{"compound": "Zr-Cu-Pb compound ZrCuPb2", "space_group": "P4/nmm", "system": "(001) in-plane biaxial strain of +3.6%, no out-of-plane cell relaxation", "method": "DFT-PBEsol", "computed band gap [eV]": 0.00}
{"compound": "titanium vanadium oxide TiVO4", "space_group": "Cmmm", "system": "ε_biax = -0.75% in the (100) plane", "method": "PET-OMat-S (machine-learned potential)", "energy relative to the unstrained cell [meV/atom]": 2.013, "mean in-plane stress, positive in tension [GPa]": -4.184}
{"compound": "ZrTaTi2Si4", "space_group": "Cmmm", "system": "-1.5% biaxial strain in the (001) plane", "method": "DFT-PBEsol", "longest distance from Ta to its first shell of neighbours [Å]": 2.848, "strain normal to the (001) plane [%]": 1.770}
{"compound": "ordered Zr0.25Ti0.75Si", "space_group": "P21/m", "system": "uniaxial strain ε = +0.75% along [010]", "method": "DFT (r2SCAN)", "longest distance from Zr to its first shell of neighbours [Å]": 2.846, "mean transverse strain [%]": -0.217}
{"compound": "y-yttrium disilicate", "system": "uniaxial strain ε = -1% along [100]", "method": "DFT-PBEsol", "electron effective mass [m_e]": 0.48}
{"compound": "orthorhombic tridymite (silica)", "space_group": "C2221", "system": "uniaxial strain ε = -1.5% along [010]", "expt.": "unstrained SiO2 (C2221): volume = 15.08 Å³/atom (diffraction)", "method": "PET-OMAD-S (machine-learned potential)", "volume [Å³/atom]": 15.2}
{"compound": "Fe-Pt-Pd-Ni compound Fe2PtPd2Ni3", "space_group": "Pmm2", "method": "DFT (r2SCAN)", "volume [Å³/atom]": 12.8}
{"compound": "HfTi3VN5", "space_group": "Cm", "system": "-1% biaxial strain in the (100) plane", "method": "DFT-PBE", "density of states within about 0.2 eV of the Fermi level [states/eV per atom]": 0.441, "energy relative to the unstrained cell [meV/atom]": 3.407, "mean in-plane stress, positive in tension [GPa]": -5.320}
{"compound": "2-MnP4", "space_group": "P-1", "method": "PET-OMat-S (machine-learned potential)", "energy relative to the I4/mmm structure [meV/atom]": -565.8}
{"compound": "L10 titanium aluminide", "system": "ε_biax = -1.2% in the (100) plane", "method": "MEAM (force field)", "lowest optical phonon at the zone centre (negative if imaginary) [cm⁻¹]": 241.4}
{"compound": "Ru5NiGe3Si3", "space_group": "Imm2", "system": "uniaxial strain ε = +0.8% along [010]", "method": "DFT-PBEsol", "density of states within about 0.4 eV of the Fermi level [states/eV per atom]": 0.425, "energy relative to the unstrained cell [meV/atom]": 0.493, "uniaxial stress, positive in tension [GPa]": 1.576}
{"compound": "Mn2PAsS6", "system": "two-dimensional structure", "method": "DFT (r2SCAN)", "computed band gap [eV]": 0.00}
{"compound": "hexagonal InGaO3", "space_group": "P63/mmc", "system": "-1.5% uniaxial strain along [0001]", "method": "r2SCAN+rVV10", "electron effective mass [m_e]": 0.22}
{"compound": "barium hafnium manganese oxide Ba2HfMnO6", "space_group": "P4/mmm", "method": "DFT-PBEsol", "remark": "not the ground state; doubtful", "density of states within about 0.2 eV of the Fermi level [states/eV per atom]": 0.266, "spin polarisation near the Fermi level [%]": 85.54}
{"compound": "HfSnS2Te2", "space_group": "P3m1", "system": "ε_biax = +0.5% in the (0001) plane", "method": "PBE+D3(BJ)", "lattice constant a [Å]": 3.812, "lattice constant c [Å]": 12.63, "density [g/cm³]": 6.441, "mean distance to the nearest neighbour [Å]": 2.694, "shortest distance from Hf to its first shell of neighbours [Å]": 2.543, "longest distance from Hf to its first shell of neighbours [Å]": 2.543}
{"compound": "ordered W0.5Mo0.5O3", "space_group": "Cmmm", "method": "DFT (r2SCAN)", "lattice constant a [Å]": 7.393, "lattice constant b [Å]": 12.81, "lattice constant c [Å]": 7.602, "density [g/cm³]": 5.201, "mean distance to the nearest neighbour [Å]": 1.900, "shortest distance from O to its first shell of neighbours [Å]": 1.895}